Bi2In4S9 in P-3c1 was studied in DFT-r2SCAN, where its a-axis CTE at 300 K equals 8.5 ×10⁻⁶ K⁻¹, its axial thermal expansivity (1/b)(db/dT) at 300 K equals 8.5 ×10⁻⁶ K⁻¹ and its axial thermal expansivity α_c at 300 K equals 13.4 ×10⁻⁶ K⁻¹. cadmium silicon diphosphide (CdSiP2) in I-42d was studied in DFT-r2SCAN, where its a-axis CTE at 300 K equals 7.9 ×10⁻⁶ K⁻¹, its axial thermal expansivity (1/b)(db/dT) at 300 K equals 7.9 ×10⁻⁶ K⁻¹ and its axial thermal expansivity α_c at 300 K equals -0.5 ×10⁻⁶ K⁻¹. In experiments on it, the linear thermal expansion coefficient is 0 10⁻⁶/K (along c, 300 to 570 K). Within DFT-r2SCAN, Rh2Al5 in P63/mmc is found to have an a-axis CTE at 300 K of 7.3 ×10⁻⁶ K⁻¹, an axial thermal expansivity (1/b)(db/dT) at 300 K of 7.3 ×10⁻⁶ K⁻¹ and an axial thermal expansivity α_c at 300 K of 11.0 ×10⁻⁶ K⁻¹. TaN in P-62m was studied in DFT-r2SCAN, where its a-axis CTE at 300 K equals 3.4 ×10⁻⁶ K⁻¹, its axial thermal expansivity (1/b)(db/dT) at 300 K equals 3.4 ×10⁻⁶ K⁻¹ and its axial thermal expansivity α_c at 300 K equals 5.4 ×10⁻⁶ K⁻¹. In experiments on TaN (P-62m), the linear thermal expansion coefficient is 3.2 10⁻⁶/K (ε, hexagonal). tin(IV) sulfide (SnS2) in R-3m was studied in r²SCAN+rVV10, where its a-axis CTE at 300 K equals 8.4 ×10⁻⁶ K⁻¹, its axial thermal expansivity (1/b)(db/dT) at 300 K equals 8.4 ×10⁻⁶ K⁻¹ and its axial thermal expansivity α_c at 300 K equals 16.9 ×10⁻⁶ K⁻¹. Within DFT-r2SCAN, α-strontium orthophosphate in R-3m is found to have an a-axis CTE at 300 K of 17.6 ×10⁻⁶ K⁻¹, an axial thermal expansivity (1/b)(db/dT) at 300 K of 17.6 ×10⁻⁶ K⁻¹ and an axial thermal expansivity α_c at 300 K of 11.9 ×10⁻⁶ K⁻¹. Within DFT-r2SCAN, Ti2AlN in P63/mmc is found to have an a-axis CTE at 300 K of 8.0 ×10⁻⁶ K⁻¹, an axial thermal expansivity (1/b)(db/dT) at 300 K of 8.0 ×10⁻⁶ K⁻¹ and an axial thermal expansivity α_c at 300 K of 5.9 ×10⁻⁶ K⁻¹. As measured, it has a linear thermal expansion coefficient of 10.6 10⁻⁶/K (powder, in the basal plane, 298 to 1073 K, high-temperature X-ray diffraction) and a linear thermal expansion coefficient of 7 10⁻⁶/K (211 MAX phase, along c, high-temperature diffraction). SrCu2O3 in Cmmm was studied in DFT-r2SCAN, where its a-axis CTE at 300 K equals 8.8 ×10⁻⁶ K⁻¹, its axial thermal expansivity (1/b)(db/dT) at 300 K equals 2.3 ×10⁻⁶ K⁻¹ and its axial thermal expansivity α_c at 300 K equals 23.0 ×10⁻⁶ K⁻¹.